DFT results

[PBEsol, at 300 K with vibrations] L21 AlNbRu2: mean atomic volume at T = 300 K from the PBEsol functional with lattice vibrations = 14.46 Å3/atom [experimental value: volume = 14.43 Å³/atom (diffraction)]
[PBEsol, at 300 K with vibrations] cubic ordered In0.25Al0.75 (space group Pm-3m, #221): mean atomic volume at T = 300 K from the PBEsol functional with lattice vibrations = 19.11 Å3/atom